First-principles data

formula, space group, system, experiment, theory, ΔEf [eV per atom]
Tl2Ca11Co3(SeO3)16, C2, -, -, r²SCAN+U, -1.77
Al6As6O23, Pm, non-spin-polarized, -, DFT (r2SCAN), -2.11
Sc23Ga7Sn2O48, P1, -, -, hybrid DFT (HSE06), -3.16
CdGa2Se4, R3, -, -, r²SCAN+rVV10, -0.71
BiSb (bismuth antimonide), R3m, -, -, r²SCAN+rVV10, -0.01
Tc2CoRu, Pmmn, -, -, DFT (r2SCAN), -0.01
MgNiMn2O6, R-3, -, -, r²SCAN+U, -2.02
Zn26SnTe27, Cm, non-spin-polarized, -, r²SCAN+rVV10, -0.50
Ba13LaAcSn13O42, P1, -, -, DFT (PBEsol), -2.35
BaIn3NbMo11S12, Pm, -, -, r²SCAN+rVV10, -0.76
AgCuO2, R-3m, -, -, DFT (r2SCAN), -0.51
YCu, Pm-3m, -, formation enthalpy = -39 kJ/mol, DFT (r2SCAN), -0.22
Cu2RhSiTe4, I-42m, -, -, hybrid DFT (HSE06), -0.15
Ti4TaGe3, I4/mcm, -, -, DFT (r2SCAN), -0.66
Gd4O3(O2)3, Cm, -, -, r²SCAN+rVV10, -2.84
ZnIr2S4, C2/m, -, -, DFT (r2SCAN), -0.47